compound & space group & system & experiment & method & PBEsol phonon thermal conductivity in the c direction at 300 K from the Boltzmann transport equation [W m-1 K-1] \\
\hline
HgZn2Te3 & #9 & temperature: 300 & - & PBEsol & 2.32 \\
Sn7GeO16 & #71 & temperature: 300 & - & PBEsol & 24.90 \\
Al4SnSb2Te & #121 & temperature: 300 & - & PBEsol & 18.26 \\
ilmenite-type ZnSnO3 & #148 & temperature: 300 & - & PBEsol & 5.35 \\
CdZnSi2P4 & #82 & temperature: 300, grain: 20 & - & PBEsol & 13.89 \\
Sc3AlO6 & #148 & temperature: 300 & - & PBEsol & 14.86 \\
Zn2Ge3O8 & #212 & temperature: 300 & - & PBEsol & 10.20 \\
Pb2SeS & #166 & temperature: 300 & - & PBEsol & 1.69 \\
Mg30ZnSnO32 & P4/mmm & temperature: 300 & - & PBEsol & 11.48 \\
rutile GeO2 & #136 & temperature: 300 & GeO2 (P42/mnm): thermal conductivity 52.9 W/(m K) (film, 1100 nm, along c, 300 K, time-domain thermoreflectance) & PBEsol & 55.30 \\
Cs2SiAs2 & #72 & temperature: 300 & - & PBEsol & 1.85 \\
Fe2TiSi & #225 & temperature: 300 & - & PBEsol & 62.85 \\